Experimentally, Co3Se4 (C2/m) has a volume of 16.29 Å³/atom (diffraction). Calculations on Co3Se4 (C2/m) with DFT-r2SCAN yield an average volume per atom of 16.8 Å^3/atom.